DFT results

With r2SCAN meta-GGA, we obtain for Li$_{3}$Ru$_{5}$Si$_{2}$ in I4/mmm, #139 a formation energy from the elements of -0.14 eV per atom.
In experiments on Fe3Si (Fm-3m), the volume is 11.24 Å³/atom (diffraction). Calculations on triiron silicide (Fe$_{3}$Si) in Fm$\bar{3}$m, #225 with r2SCAN meta-GGA yield an atomic volume of 11.1 A^3/atom.
Calculations on potassium bromate (KBrO$_{3}$) in R3m, #160 with G0W0@r2SCAN yield a theoretical smallest vertical QP gap minus fundamental QP gap (G₀W₀ without e–h interaction) of 0.00 eV.
Calculations on Ce$_{2}$Co$_{15}$Ga$_{2}$ in R$\bar{3}$m, #166 with r2SCAN meta-GGA yield an atomic volume of 13.0 A^3/atom.
Calculations on Rh2TiAl in I4/mmm with r2SCAN meta-GGA yield an atomic volume of 14.0 A^3/atom.
With r2SCAN meta-GGA, we obtain for Be3Al2C3 in P63/mmc a formation energy from the elements of -0.17 eV per atom.
With r2SCAN+rVV10, we obtain for KC8Br in Pmmm an atomic volume of 14.5 A^3/atom.
With r2SCAN+rVV10, we obtain for PbCeBr$_{6}$ in P$\bar{3}$1c, #163 an atomic volume of 34.8 A^3/atom.
Calculations on Ba$_{2}$BeGe$_{3}$ in P6/mmm, #191 with r2SCAN+rVV10 yield a net magnetization of 0.00 μB per atom.
With r2SCAN meta-GGA, we obtain for NbWReC in P4/nmm, #129 a ρ$_{calc}$ of 14.77 g/cm^3, an E$_{hull}$ (compound itself excluded from the hull) of -28 meV/atom, a cohesive energy of the solid of 7.76 eV per atom and a density of states at the Fermi level of 0.33 per eV per atom.
Calculations on MoI$_{2}$Cl in Amm2, #38 with r2SCAN+rVV10 yield a ρ$_{calc}$ of 4.91 g/cm^3, an E$_{hull}$ (compound itself excluded from the hull) of 8 meV/atom and a cohesive energy of the solid of 3.22 eV per atom.
Calculations on Li4SnS4 in P-421c with DFT (PBEsol) yield a net magnetization of 0.00 μB per atom.